Simulation summary

SCAN+rVV10 gives SrPb2S3 (P-3m1) a directionally averaged hole effective mass (harmonic mean) of 0.286 m₀.
rev-vdW-DF2 gives HfZrMoTe6 (P3m1) a ΔHf of -0.56 eV/atom.
PBEsol gives CsGaGeBrCl5 (P1) (on the lattice of RbGaGeBrCl5) a mean nearest-neighbour distance of 2.496 angstrom and an average of the 7 shortest interatomic distances from the Cs site of 3.422 angstrom.
HSE06 predicts that ScPO4 (Cmmm) has a computed Eg of 3.07 eV. When ScPO4 (I41/amd) is measured, the optical gap is 7.5 eV (powder, exciton peak in VUV luminescence excitation spectrum).
MACE-MPA-0 (machine-learned potential) predicts that TiN has a volume of 9.5 Å³/atom. Experiment gives TiN (Fm-3m) a volume of 9.51 Å³/atom (diffraction).
evGW@r2SCAN gives In4AlAs5 (R3m) a computed smallest valence-to-conduction band gap at the same k-point of 0.845 eV.
r²SCAN predicts that MgCd2S2Se (P1) has a lowest zone-center optical phonon frequency (negative if imaginary) of 57.12 cm^-1.
PET-MAD-S 1.6 (machine-learned potential) predicts that Al5P4Sb (Imm2) has a Hill shear modulus of 41.82 GPa, a VRH Young's modulus of 105.0 GPa, a Poisson's ratio from the Hill-averaged bulk and shear moduli of 0.256, a Vickers hardness (empirical model) of 6.315 GPa, an isotropic aggregate VP of 6.673 km/s and a transverse wave speed cT in a polycrystalline solid of 3.822 km/s.
PBEsol predicts that RbScO2 (P4/nmm) has a volume of 17.3 Å³/atom. Experiment gives RbScO2 (P63/mmc) a volume of 14.63 Å³/atom (diffraction).
r²SCAN predicts that V2GaC (R3m) has a room-temperature resistivity of 19.5 μΩ·cm.
r²SCAN predicts that L12 CrNi3 has a volume of 11.0 Å³/atom.
HSEsol predicts that NiPtF6 (R-3) has a computed Eg of 4.37 eV.
PBEsol gives BaGa4Ge3 (P4/mmm) a room-temperature resistivity of 17.3 μΩ·cm.
LC-ωPBE+SOC gives MgPb4Te3SSe (Cm) a volume of 30.9 Å³/atom.
vdW-DF-cx predicts that Tl4As3Bi (Amm2) has a volume of 33.9 Å³/atom.
evGW@r2SCAN gives ScInSb2S6 (R3m) a computed smallest valence-to-conduction band gap at the same k-point of 1.309 eV.